(110) B2 RuSi surface, 8.2 Å thick film; DFT-PBEsol; specific surface energy 1.97 J/m2
C3GeSi4 [No. 215]; DFT-PBE; K0 153 GPa
AlGaNP [No. 25], selenium atom occupying a phosphorus lattice site, substituted fraction x = 1/8; DFT-PBE; cell parameter a 3.503 Å; cell parameter along the b axis 3.593 Å; c-axis length 4.976 Å; mean distance between the dopant and its 4 nearest neighbours 2.449 Å; volume change per atom 0.952 %
(010) HfO4Sn surface [No. 65], 10.4 Å thick film; DFT-PBEsol (remark: doubtful: it includes the strain energy of another functional's geometry); specific surface energy 1.38 J/m2
Ni, (111) film, about 14 Å thick, with Pd for the outermost Ni; DFT-PBEsol; computed band gap Eg 0.00 eV
(11-20) CNNbTa surface [No. 156], 7.5 Å thick film; DFT-PBEsol; specific surface energy 3.39 J/m2
(010) O2Si surface [No. 9], 8.8 Å thick film; DFT (LDA); ionization energy 6.94 eV [experiment: O2Si (amorphous): ionisation energy 9.4 eV]
TaW3 [R-3m], (0001) surface, 5.6 Å film; EAM (force field); specific surface energy 3.11 J/m2
BaPbHfZrO6 [Pmmm]; DFT-PBEsol (remark: doubtful); hole eff. mass (directional harmonic avg.) 1.633 mₑ
demicheleite-(I) (BiSI) [Pnma]; DFT-PBEsol; cell volume per atom 29.9 Å³/atom [experiment: volume 29.62 Å³/atom (diffraction)]
(001) CsI surface [No. 225], 7.6 Å thick film; DFT-PBE; computed lowest direct bandgap 4.002 eV [experiment: bulk CsI (CsCl type, Pm-3m): band gap 6.1 eV (mostly low-temperature values)]
AgCuIn4 [No. 97]; DFT-PBEsol; lowest zone-center optical phonon frequency (negative if imaginary) 63.00 cm^-1